DFT results

With HSE06, we obtain for Cu2TiSe3 (C2/m) a calculated lowest direct bandgap of 1.074 eV.
Calculations on Pb6STe5 (P-3m1, No. 164) with HISS+SOC yield a calculated lowest direct bandgap of 0.240 eV.
Calculations on ordered Cd0.75Hg0.25S0.75Te0.25 (P3m1, No. 156) with HSE06 yield a calculated lowest direct bandgap of 0.249 eV.
With r²SCAN+D3(BJ), we obtain for LiC2N3 (Cmcm, No. 63) a calculated lowest direct bandgap of 4.537 eV.
Calculations on ordered In0.375Ga0.625P (R3m, No. 160) with r2SCAN yield a calculated lowest direct bandgap of 1.249 eV.
With HSE06+D3, we obtain for O1-NiO2 (-0.8% uniaxial deformation along [1-100]) a calculated lowest direct bandgap of 2.861 eV, a strain-induced change in total energy of 0.797 meV atom⁻¹ and a uniaxial stress (tension positive) of -3.070 GPa.
Calculations on Ti3N4 (Pnma, No. 62) with HSE06 yield a calculated lowest direct bandgap of 1.028 eV.
Calculations on ZnMoO4 (P21/c, No. 14) (biaxial ε_∥ = -1%, (001) plane) with HISS yield a calculated lowest direct bandgap of 6.520 eV. As measured, unstrained ZnMoO4 (wolframite, P2/c) has a band gap of 3.22 eV.
Calculations on SrAl2Te4 (I422, No. 97) (biaxial ε_∥ = -2.25%, (001) plane) with ωB97X yield a calculated lowest direct bandgap of 6.582 eV.
Calculations on CdTlN3O6 (R3, No. 146) with MGGAC yield a calculated lowest direct bandgap of 2.759 eV.
Calculations on In2BP3 (I-4m2) with LDA (remark: doubtful: the gap is so narrow that the bands may be crossed or inverted) yield a calculated lowest direct bandgap of 0.267 eV.
With LDA, we obtain for HOF (P212121, No. 19) (at 1 GPa) a calculated lowest direct bandgap of 3.327 eV.
With HSE06+D3, we obtain for cinnabar (HgS) (P3221) a calculated lowest direct bandgap of 2.615 eV. Measurements on HgS (P3221) find a band gap of 2.0 eV.
With DD-r²SCANH, we obtain for zinc-blende MgSe (biaxial ε_∥ = +2%, (110) plane) a calculated lowest direct bandgap of 4.204 eV. In the lab, unstrained MgSe (zincblende, F-43m) shows a band gap of 4.0 eV.
With LAK, we obtain for AlSiCN (P3m1, No. 156) (at 2 GPa) a calculated lowest direct bandgap of 5.312 eV.
Calculations on Zr2TiS6 (C2/m, No. 12) with rVV10 yield a calculated lowest direct bandgap of 0.448 eV.
With GAM, we obtain for Cs2Pb2O3 (R-3m, No. 166) a calculated lowest direct bandgap of 1.226 eV.
With HSE06, we obtain for NbVO5 (Pmn21) (+1.6% biaxial strain in the (001) plane) a calculated lowest direct bandgap of 3.640 eV.
With GW (G₀W₀@r²SCAN), we obtain for Ba2CdSeO6 (Fm-3m) a calculated lowest direct bandgap of 1.826 eV.
With HSE06, we obtain for Ba2LaBiO6 (C2/m) (-4.5% uniaxial strain along [010]) a calculated lowest direct bandgap of 3.911 eV, a strain-induced change in total energy of 15.34 meV atom⁻¹ and a uniaxial stress (tension positive) of -6.502 GPa. In the lab, unstrained Ba2LaBiO6 (monoclinic double perovskite, C2/m) shows an optical gap of 1.77 eV (powder, diffuse reflectance).
Calculations on Al3PAsSb (C222, No. 21) with CAM-B3LYP yield a calculated lowest direct bandgap of 4.138 eV.
With HSE06, we obtain for PbTiO3 (P21/m, No. 11) (biaxial ε_∥ = -1.5%, (100) plane) a calculated lowest direct bandgap of 4.156 eV, a strain-induced change in total energy of 2.035 meV atom⁻¹ and a mean in-plane normal stress in the tension-positive convention of -1.322 GPa.
Calculations on Ba3SnS4 (Pmm2, No. 25) (at 8 GPa) with PBEsol+D3(BJ) yield a calculated lowest direct bandgap of 1.379 eV.
Calculations on NaBr3 (P-1) with r2SCAN yield a calculated lowest direct bandgap of 2.051 eV.